Compound & Symmetry & System & observed & Method & Result \\
\hline
LiMn$_2$O$_2$(PO$_4$) & P-1 & - & - & r²SCAN+U & E(lowest non-FM order) − E(FM) -55 meV per magnetic atom \\
ZrNb3 & Pm-3n & - & - & r²SCAN & mass density 7.88 g/cc; ΔE vs. competing phases 152 meV atom⁻¹; E$_{coh}$ per atom 6.09 eV/atom; DOS at the Fermi level 1.44 per eV per atom \\
Li$_2$BeP$_4$O$_{12}$ & P-42$_1$c & - & - & DD-RSH-CAM & offset of the lowest direct gap above the band gap calculated with DD-RSH-CAM 0.01 eV \\
HfTi$_3$Ge & I4/mmm & - & - & r²SCAN & magnetic moment 0.24 μ_B/atom \\
GdNi$_3$ & R-3m & - & saturation moment per atom = 1.64 μB & r²SCAN & maximum atomic magnetic moment μ$_{max}$ 7.14 Bohr magnetons; spontaneous magnetization 1.34 T; absolute value of the spin polarization at E$_F$ 37 % \\
tetragonal V$_2$O(PO$_4$) & - & - & V2O(PO4) (C2/c): ordered moment = 1.4 μB (single crystal, for V, 4 K, single-crystal neutron diffraction); VP0.5O2.5 (alloy, C2/c): saturation moment per atom = 0.0775 μB (2 K, magnetisation) & r²SCAN & maximum atomic magnetic moment μ$_{max}$ 1.91 Bohr magnetons; spontaneous magnetization 0.65 T; absolute value of the spin polarization at E$_F$ 100 %; E(lowest non-FM order) − E(FM) 8 meV per magnetic atom \\
RbNdTe2 & R-3m & - & - & r²SCAN & mass density 5.05 g/cc; ΔE vs. competing phases -146 meV atom⁻¹ \\
CaSb$_2$O$_4$ & P4/mmm & - & - & r²SCAN+rVV10 & magnetic moment 0.00 μ_B/atom \\
CsBiSe2 & R-3m & - & - & HSE06 & computed lowest direct bandgap 2.05 eV \\
Hf$_3$Mn$_2$Si$_3$ & P6$_3$/mcm & - & - & r²SCAN & maximum atomic magnetic moment μ$_{max}$ 3.20 Bohr magnetons; spontaneous magnetization 0.00 T; absolute value of the spin polarization at E$_F$ 0.0 %; E(lowest non-FM order) − E(FM) -18.9 meV per magnetic atom \\
Y$_3$MgH$_5$ & P4/nmm & - & - & GGA-PBE & cell volume per atom 14.2 Å^3/atom \\
TaMn$_2$ & Fd-3m & - & TaMn2 (C14 Laves, MgZn2-type, P63/mmc): formation enthalpy = -43.51 kJ/mol, or -0.1503 eV/atom (high-temperature direct synthesis calorimetry) & GGA-PBE & formation energy -0.19 eV/atom \\
UPt$_2$Al$_2$ & Cmme & - & - & r²SCAN & magnetic moment 0.00 μ_B/atom \\
rock-salt ZrSe & Fm-3m & without spin polarization & - & GGA-PBE & formation energy -1.01 eV/atom \\
LiBaNbO4 & I-4 & - & - & r²SCAN & magnetic moment 0.00 μ_B/atom \\
Cs3V2O5F4 & P1 & - & - & r²SCAN & formation energy -2.69 eV/atom \\